We ran DFT (PBEsol) on Ag$_2$SnP$_2$ in P$\bar{3}$m1 and found that its enthalpy of formation is 0.10 eV/atom.

When ZrMn$_2$Pd$_9$ in P4/mmm (uniaxially strained by +2.4% along [100]) is calculated with DFT (r2SCAN), the average DOS within approximately ±0.4 eV of the Fermi level is 0.628 states/eV per atom, the spin polarisation in the vicinity of the Fermi level is -8.75 % and the maximum atom-resolved spin moment is 4.201 Bohr magnetons.

We ran DFT (r2SCAN) on Sr$_4$GaSi$_3$ in Pmm2 and found that its maximum first-shell bond length around gallium is 2.550 Å.

We ran DFT (r2SCAN) on NbCo4Pt in F-43m (+3% biaxial strain in the (001) plane) and found that its magnetic moment is 1.11 μB/atom.

When RbClF$_6$ in R$\bar{3}$m is calculated with hybrid DFT (HSE06), the mean atomic volume is 16.9 A^3/atom.

We ran MGGAC on WMo$_3$Se$_8$ in P$\bar{6}$m2 (-3% (0001) biaxial strain, out-of-plane dimension fixed) (remark: doubtful) and found that its harmonic mean of the directional hole effective masses is 0.761 m₀.

When MgPb3S3Se in R3m (+3% biaxial strain in the (0001) plane) is calculated with AM05, the calculated bandgap energy is 0.48 eV.

When Pb$_5$Se$_4$Te in P3m1 is calculated with DFT (PBEsol), the enthalpy of formation is -0.36 eV/atom.

We ran PET-OMat-S (machine-learned potential) on Y$_2$NiAl$_4$Ge$_2$ in I4/mmm (-3.6% (110) biaxial strain, out-of-plane dimension fixed) and found that its E(ε) − E(0) is 36.72 meV per atom and its direction-averaged in-plane stress σ$_{ip}$ (positive for tension) is -9.732 GPa.

When La$_4$Co$_2$Cu in R$\bar{3}$m is calculated with DFT (PBEsol), the enthalpy of formation is -0.01 eV/atom.

We ran DFT (PBEsol) on Rh5Mn in P4/mmm and found that its enthalpy of formation is -0.02 eV/atom.

When Ni$_2$AgCuIn$_8$ in P422 is calculated with DFT (PBEsol), the enthalpy of formation is -0.09 eV/atom.

We ran DFT (LDA) on BaLaTi2O5 in P4/mmm (remark: doubtful: it includes the strain energy of another functional's geometry) and found that its enthalpy of formation is -3.34 eV/atom.

We ran MACE-MPA-0 (machine-learned potential) on Zr$_2$ZnN in Cmcm (remark: without LO-TO splitting) and found that its highest-frequency Γ mode without LO–TO splitting is 438 cm⁻¹.

We ran DFT (LDA) on Rb4PtAs2 in R-3m (at 4.5 GPa) and found that its mean atomic volume is 30.8 A^3/atom.

When 4H-Ag in P63/mmc (+2% uniaxial strain along [11-20]) is calculated with GFN1-xTB (tight binding), the mean atomic volume is 19.0 A^3/atom. Experiment gives unstrained Ag (P63/mmc) a volume of 18.04 Å³/atom (diffraction).